DFT results

At the PBE+D3(BJ) level, BiAsSe2Te (R3m, no. 160) shows a lattice constant a of 4.043 Å, a lattice constant c of 28.22 Å, a density of 7.101 g/cm³, a mean distance to the nearest neighbour of 2.807 Å and a mean spacing of the layers of 9.405 Å.
According to GGA-PBE, S substituting for Br in AuBr (Fddd) (under +2% of biaxial strain in the (110) plane, 1 in 16) has a lattice constant a of 9.254 Å, a lattice constant b of 10.14 Å, a lattice constant c of 10.93 Å, a mean distance from the doped site to its 2 nearest neighbours of 2.240 Å and a change in volume per atom of -1.113 %.
According to GGA-PBE, C2/c clinoferrosilite (FeSiO3) has a lattice constant a of 10.39 Å, a lattice constant b of 8.895 Å, a lattice constant c of 5.352 Å, a density of 3.819 g/cm³, a mean distance to the nearest neighbour of 1.714 Å and a β of the conventional cell of 111.9 °. Experiment gives FeSiO3 (ferrosilite (orthorhombic pyroxene), Pbca) a density of 4.002 g/cm³ (single crystal, 298 K).
At the r²SCAN level, Cd substituting for Fe in LiNbO3-type InFeO3 (R3c) (25% Cd) (remark: not the ground state; doubtful: the run may have ended in a false, metastable or unconverged electronic or spin state) shows a lattice constant a of 5.344 Å, a lattice constant c of 14.21 Å and a change in volume per atom of 2.111 %.
At the PBE+D3(BJ) level, Sn2NBr (Pmn2_1, no. 31) shows a lattice constant a of 3.636 Å, a lattice constant b of 10.87 Å, a lattice constant c of 4.644 Å, a density of 5.992 g/cm³, a mean distance to the nearest neighbour of 2.386 Å and a mean spacing of the layers of 10.87 Å.
According to GGA-PBE, substitutional carbon on the nitrogen site (site 2 of 4) in WMoN2 (P3m1, no. 156) (1 in 16) has a lattice constant a of 2.862 Å, a lattice constant c of 11.51 Å, a mean distance from the doped site to its 6 nearest neighbours of 2.172 Å and a change in volume per atom of 0.186 %.
At the rev-vdW-DF2 level, rucklidgeite (Bi2PbTe4) (R-3m, no. 166) shows a lattice constant a of 4.471 Å, a lattice constant c of 42.17 Å, a density of 7.750 g/cm³, a mean distance to the nearest neighbour of 3.154 Å and a mean spacing of the layers of 14.06 Å. Measurements on Bi2PbTe4 (R-3m) find a = 4.438, c = 41.775 Å (powder X-ray diffraction) and a density of 7.92 g/cm³ (trigonal).
According to GGA-PBE, substitutional indium on the lead site in rock-salt PbTe (Fm-3m, no. 225) (1 in 16) has a lattice constant a of 6.540 Å, a mean distance from the doped site to its 6 nearest neighbours of 3.223 Å and a change in volume per atom of -0.644 %.
At the GGA-PBEsol level, V2N3 (P-3m1) shows a lattice constant a of 2.780 Å, a lattice constant c of 6.195 Å, a density of 5.762 g/cm³, a mean distance to the nearest neighbour of 1.740 Å and a shortest distance between two atoms of 1.332 Å.
According to r²SCAN+D3(BJ), Pt3Zr2S3Se7 (P3m1, no. 156) has a lattice constant a of 3.697 Å and a lattice constant c of 27.73 Å.
At the GGA-PBEsol level, ZnCuS2 (P3m1, no. 156) (under +2% of biaxial strain in the (0001) plane) shows a lattice constant a of 3.741 Å and a lattice constant c of 6.088 Å.
At the GGA-PBE level, Mn2K3Cl7 (I4/mmm, no. 139) shows a lattice constant a of 5.063 Å and a lattice constant c of 25.61 Å. As measured, it has a = 5.027, c = 25.325 Å (Mn2K3Cl7 type, tetragonal, X-ray powder diffraction).
According to GGA-PBEsol, substitutional tellurium on the antimony site (site 3 of 4) in GaIn3Sb4 (P3m1, no. 156) (6.25% Te) has a lattice constant a of 4.561 Å, a lattice constant c of 14.84 Å, a mean distance from the doped site to its 4 nearest neighbours of 2.847 Å and a change in volume per atom of 0.906 %.
At the GGA-PBEsol level, L11 CuNi shows a lattice constant a of 2.473 Å, a lattice constant c of 12.20 Å, a density of 9.425 g/cm³, a mean distance to the nearest neighbour of 2.473 Å and a shortest distance between two atoms of 2.473 Å.
At the GGA-PBEsol level, CoRh (R-3m, no. 166) shows a lattice constant a of 2.602 Å, a lattice constant c of 12.50 Å, a density of 11.00 g/cm³, a mean distance to the nearest neighbour of 2.569 Å and a shortest distance between two atoms of 2.569 Å.
According to r²SCAN, AgZr (R-3m, no. 166) has a lattice constant a of 3.003 Å and a lattice constant c of 15.37 Å.
At the GGA-PBE level, Si3C (P-4m2, no. 115) shows a lattice constant a of 3.440 Å and a lattice constant c of 5.027 Å.
According to r²SCAN+rVV10, GeIn2Te4 (R-3m, no. 166) has a lattice constant a of 4.245 Å, a lattice constant c of 40.58 Å, a density of 6.392 g/cm³, a mean distance to the nearest neighbour of 2.906 Å and a mean spacing of the layers of 13.53 Å.
At the r²SCAN level, LuSH (P4/nmm) shows a lattice constant a of 3.636 Å and a lattice constant c of 6.505 Å.
At the GGA-PBEsol level, substitutional lithium on the zinc site in ZnMgTe2 (R3m, no. 160) (1 in 7) shows a lattice constant a of 4.400 Å, a lattice constant c of 21.97 Å, a mean distance from the doped site to its 4 nearest neighbours of 2.732 Å and a change in volume per atom of 0.237 %.
At the PBE+D3(BJ) level, BiSb2Te3 (P3m1, no. 156) shows a lattice constant a of 4.337 Å and a lattice constant c of 23.48 Å.
According to GGA-PBEsol, substitutional aluminum on the gallium site in theta-Ga2Cu (6.25% Al) has a lattice constant a of 2.801 Å, a lattice constant c of 5.758 Å, a mean distance from the doped site to its 9 nearest neighbours of 2.656 Å and a change in volume per atom of 0.021 %.
At the GGA-PBEsol level, a film, in (110) orientation, of TaTe4 (about 9 Å thick) shows a lattice constant a of 6.786 Å, a lattice constant b of 9.205 Å, a mean distance to the nearest neighbour of 2.832 Å and a height between the outermost atoms of 8.386 Å.
At the GGA-PBE level, substitutional gallium on the aluminum site (next to 6 Al and 6 Ta) in Al2Ta3Ti3C4 (P3m1, no. 156) (1 in 8) shows a lattice constant a of 3.100 Å, a lattice constant c of 18.74 Å, a mean distance from the doped site to its 12 nearest neighbours of 2.979 Å and a change in volume per atom of -0.042 %.